Sc2In2GaN5 (Cm, no. 8), strained +4.5% in shear between [100] and [010] by r2SCAN -> calculated lowest direct bandgap 2.330 eV
InS, sheet, -1% biaxial strain in its plane by HSE06@PBE -> calculated lowest direct bandgap 3.057 eV
WS2, two-dimensional crystal by LDA -> calculated lowest direct bandgap 1.985 eV
BaZrO3 (I4/mcm, no. 140) by LDA -> calculated lowest direct bandgap 3.100 eV; vs experiment: BaZrO3 (cubic perovskite, Pm-3m): smallest direct gap 4.89 eV (UV-visible transmittance)
ZrSnS4 (P3m1, no. 156), strained +3% in shear between [1-100] and [0001] by LDA -> calculated lowest direct bandgap 1.390 eV
GaAl3S6 (R3), +1.6% biaxial strain in the (0001) plane by HSE06+D3(BJ) -> calculated lowest direct bandgap 2.996 eV
Ge3Si3N8 (R3, no. 146), -4.5% equibiaxial strain in (0001), other strain components zero by PBE0@PBE -> calculated lowest direct bandgap 6.008 eV
Li8PbO6 (R-3, no. 148) by HSE06@PBE -> calculated lowest direct bandgap 4.209 eV
InOCl, two-dimensional crystal by HSE06 -> calculated lowest direct bandgap 4.223 eV
CO2 (P6_222, no. 180) by PBEsol -> calculated lowest direct bandgap 6.380 eV
WMoS3Te (P3m1, no. 156), strained +2.25% in shear between [1-100] and [0001] by GW (G0W0@PBE) -> calculated lowest direct bandgap 1.645 eV
zinc-blende GaN (F-43m, no. 216) by GW (G0W0@PBE) -> calculated lowest direct bandgap 2.624 eV; vs experiment: band gap 3.3 eV (zincblende, 0 K, direct)
Al3AsSb2 (P3m1, no. 156), -2% (10-10) biaxial strain by GW (G0W0@PBE) -> calculated lowest direct bandgap 1.029 eV
ZnSiO3 (R32, no. 155), [0001] axis strained uniaxially by +3.6% by PBE -> calculated lowest direct bandgap 3.038 eV
La2ScAlO6 (I4/m, no. 87), pressure: 4 GPa by PBE -> calculated lowest direct bandgap 3.405 eV
Ag3SCl (R3, no. 146) by HSE06@PBE -> calculated lowest direct bandgap 1.901 eV